Calculated properties

Within r2SCAN+rVV10, CaAsS3 (space group C2/m) is found to have a volume of 25.2 Å^3/atom. Nb4NiSi (space group P4/mcc, tetragonal) was studied in r2SCAN+rVV10, where its volume equals 15.8 Å^3/atom. Within r2SCAN+rVV10, MnAu3In20Se32 (space group Fmm2, orthorhombic) is found to have a volume of 28.2 Å^3/atom. Within r2SCAN+rVV10, CuBe2GaSe4 (space group I-4, tetragonal) is found to have a volume of 19.1 Å^3/atom. Within r2SCAN meta-GGA, BaSrZrSnO6 (space group F-43m, cubic) is found to have a volume of 14.2 Å^3/atom. AgCd8Zn23Te32 (space group P-42m, tetragonal) was studied in r2SCAN+rVV10, where its volume equals 29.7 Å^3/atom. Within r2SCAN meta-GGA, Pb2MgO5 (space group Cmcm, orthorhombic) is found to have a volume of 14.6 Å^3/atom. When CsCu3O2 (P-3m1) is measured, the volume is 21.65 Å³/atom (diffraction). CsCu3O2 (space group P-3m1, trigonal) was studied in r2SCAN meta-GGA, where its volume equals 21.0 Å^3/atom. In experiments on Au5Sn (R32), the volume is 17.88 Å³/atom (diffraction). zeta′-Au5Sn was studied in r2SCAN meta-GGA, where its volume equals 18.4 Å^3/atom. BiInTa2O8 (space group P2/c, monoclinic) was studied in r2SCAN meta-GGA, where its volume equals 12.7 Å^3/atom. Mg15HgGa8P8N32 (space group P1) was studied in r2SCANh, where its volume equals 11.0 Å^3/atom. Within HSE06+D3, Li2Pb2S3 (space group C2/m, monoclinic) is found to have a volume of 20.9 Å^3/atom.